Calculated properties

Q: What does PET-MAD-S 1.6 (machine-learned potential) give for BiAsSe3 (#11)?
A: The average volume per atom is 27.9 Å³ per atom.

Task: estimate the evGW@r2SCAN result for NaYO2 (#166).
Answer: theoretical E_gap 7.26 eV

Task: estimate the PBEsol result for MnAu8Cu2 (#12) (-0.75% biaxial strain in the (100) plane).
Answer: average volume per atom 15.8 Å³ per atom

Task: estimate the PET-OMat-S (machine-learned potential) result for NbRuCoPt (#47) (-1.5% biaxial strain in the (001) plane).
Answer: average volume per atom 14.1 Å³ per atom

Task: estimate the PBEsol+DMFT result for NbFeIrNi (#47).
Answer: maximum PM-phase persistent d-shell moment 1.010 Bohr magnetons, largest instantaneous d-shell moment m_inst 1.993 Bohr magnetons and mass enhancement m*/m 2.080

Q: What does PBEsol give for Sr2YO3 (#164) (P3m1 order with 33% unlike pairs)?
A: The average volume per atom is 15.4 Å³ per atom.

Q: What does MACE-MPA-0 (machine-learned potential) give for Y5ScIr3Pd3 (#44)?
A: The lowest ω_opt(Γ) (< 0 if imaginary) is 56.70 1/cm.

Task: estimate the HSE06+D3 result for MgSc2S4 (#166).
Answer: theoretical E_gap 2.78 eV
When MgSc2S4 (Fd-3m) is measured, the band gap is 3.0 eV (powder, 300 K, optical).

Q: What does evGW0@r2SCAN give for Ca3CdS4 (#47)?
A: The theoretical smallest valence-to-conduction band gap at the same k-point is 3.875 eV and the median optical excitation energy is 7.682 eV.

Task: estimate the r2SCAN result for Mg3VRh4 (#166).
Answer: lattice parameter a 4.336 angstrom, lattice parameter c 21.08 angstrom, density 7.773 g/cc and mean distance to the closest neighbouring atom 2.580 angstrom

Task: estimate the MEAM (force field) result for CrCo3 (#139).
Answer: bulk modulus K 194 GPa

Task: estimate the LDA result for NaAu3VTe4 (#215).
Answer: net magnetic moment μ 0.11 μB/atom

Q: What does TM give for NbMo2Se4Te2 (#156)?
A: The density of states within about 0.2 eV of the Fermi energy is 0.471 states/eV per atom.

Task: estimate the HSE03 result for Nb3Ru4In (R-3m).
Answer: average volume per atom 15.7 Å³ per atom

Q: What does HSE06 give for ScPtCo2 (#123) (spins up-up-down-down)?
A: The highest spin moment of any atom is 1.768 Bohr magnetons.

Q: What does rev-vdW-DF2 give for Nb2GeSe2 (#166) (-3.6% uniaxial strain along [1-100], other dimensions held)?
A: The density of states within about 0.2 eV of the Fermi energy is 0.708 states/eV per atom, the strain energy per atom is 11.26 meV atom⁻¹ and the σ_uniaxial (tensile > 0) is -4.387 GPa.